Simulation summary

DFT (PBEsol) run on Li₂BiNbO₆ (R3̄, #148) finished: calculated band gap = 1.5 eV
DFT (PBE) run on BaAu₂Se₂ (I4/mmm, #139) finished: volume = 25 Å³ per atom
DFT (PBE) run on BaSrRu₂O₆ (Imm2, #44), +1.6% biaxial strain in the (001) plane finished: volume = 13 Å³ per atom
DFT (LDA) run on Ag3In3Sn2 (Pmm2) finished: volume = 22 Å³ per atom
PET-MAD-S 1.6 (machine-learned potential) run on ZrHfGe₂Si₂ (C2, #5), -2.25% uniaxial strain along [001], other dimensions held finished: energy relative to the unstrained cell = 7.307 meV/atom, uniaxial stress, positive in tension = -6.304 GPa
DFT (PBEsol) run on In₂GaAlN₄ (P3m1, #156) finished: lattice constant a = 3.335 Å, lattice constant c = 10.93 Å, density = 6.034 g/cm³, mean distance to the nearest neighbour = 1.993 Å, shortest distance from In to its first shell of neighbours = 2.098 Å, longest distance from In to its first shell of neighbours = 2.175 Å
PW91 run on HfZrCN (P2/m, #10), P2/m order with 67% unlike pairs finished: volume = 12 Å³ per atom
PW91 run on Ta₃NbS₁₀ (P4mm, #99), at 4 GPa finished: density of states within about 0.4 eV of the Fermi level = 0.406 states/eV per atom
DFT (PBE) run on BaSe (Fm3̄m, #225), on the lattice of SrSe finished: mean distance to the nearest neighbour = 3.148 Å, mean distance from the Ba site to its 6 nearest neighbours = 3.148 Å
PET-OMat-S (machine-learned potential) run on clinopyroxene CaFeSi₂O₆, +1% biaxial strain in the (100) plane finished: volume = 12 Å³ per atom [expt.: unstrained CaFeSi2O6 (C2/c): volume = 11.27 Å³/atom (diffraction)]
DFT (LDA) run on LiYTe₂ (R3̄m, #166) finished: hole mass (harmonic mean over directions) = 0.410 m_e, shear modulus (Hill average) = 24.68 GPa, Young's modulus (Hill average) = 61.38 GPa, elastic constant C11 = 81.38 GPa, elastic constant C12 = 22.20 GPa
PET-OMAD-S+D3(BJ) (machine-learned potential) run on Li₆SbBi (R3̄m, #166), -0.5% biaxial strain in the (0001) plane finished: volume = 16 Å³ per atom
vdW-DF-cx run on W₄S₅Se₃ (P3m1, #156), -1.5% biaxial strain in the (0001) plane finished: hole mass (harmonic mean over directions) = 0.959 m_e
WC run on CaIn₂Si₂ (P4mm, #99), +2% biaxial strain in the (001) plane, other dimensions held finished: calculated band gap = 0.0 eV
GW (G₀W₀@PBEsol) run on 4H-SiC (P6₃mc, #186) finished: calculated band gap = 3.1 eV [expt.: band gap = 3.3 eV (4H)]
PBE+D3 run on Hg₄SeTe₂S (Pm, #6), Pm order with 62% unlike pairs finished: volume = 32 Å³ per atom
revPBE+D3 run on GeSi₃O₈ (P4̄m2, #115) finished: calculated band gap = 5.2 eV
PET-OMat-S (machine-learned potential) run on Nb2ZrPdSi4 (Pm) finished: shear modulus (Hill average) = 52.65 GPa, Young's modulus (Hill average) = 139.5 GPa, Poisson's ratio (Hill average) = 0.325, longitudinal speed of sound in a polycrystal = 5.646 km/s, transverse speed of sound in a polycrystal = 2.874 km/s, elastic Debye temperature = 379.4 K
DFT (PBEsol) run on Ge₃Si₃N₈ (P6̄, #174), -1.5% uniaxial strain along [1-100] finished: lattice constant c = 3.012 Å, density = 4.299 g/cm³, mean distance to the nearest neighbour = 1.768 Å, shortest distance from Ge to its first shell of neighbours = 1.827 Å, longest distance from Ge to its first shell of neighbours = 1.865 Å, mean transverse strain = 0.441 %
GFN1-xTB (tight binding) run on GeSi₇ (Amm2, #38), +0.5% biaxial strain in the (100) plane (remark: doubtful: the gap is so narrow that the bands may be inverted) finished: hole mass (harmonic mean over directions) = 0.278 m_e
GLLB-SC run on Tl2TeCl6 (Fm-3m), +2% uniaxial strain along [001] finished: calculated smallest direct gap = 3.743 eV
DFT (PBEsol) run on Au₃Cu₅O₄ (C2, #5) finished: mean electron effective mass = 1.56 electron masses
DFT (PBEsol) run on La₂Ni₇ (R3̄m, #166), -2% biaxial strain in the (0001) plane finished: lattice constant a = 4.852 Å, lattice constant c = 36.99 Å, density = 9.098 g/cm³, mean distance to the nearest neighbour = 2.519 Å, shortest distance from Ni to its first shell of neighbours = 2.422 Å, longest distance from Ni to its first shell of neighbours = 2.801 Å [expt.: unstrained La2Ni7 (Ce2Ni7 type, P63/mmc): density = 8.345 g/cm³ (single crystal, 293 K, X-ray density, single-crystal X-ray diffraction)]
PET-MAD-S 1.6 (machine-learned potential) run on β-NiAl, -0.8% biaxial strain in the (110) plane finished: lowest optical phonon at the zone centre (negative if imaginary) = 303.0 cm⁻¹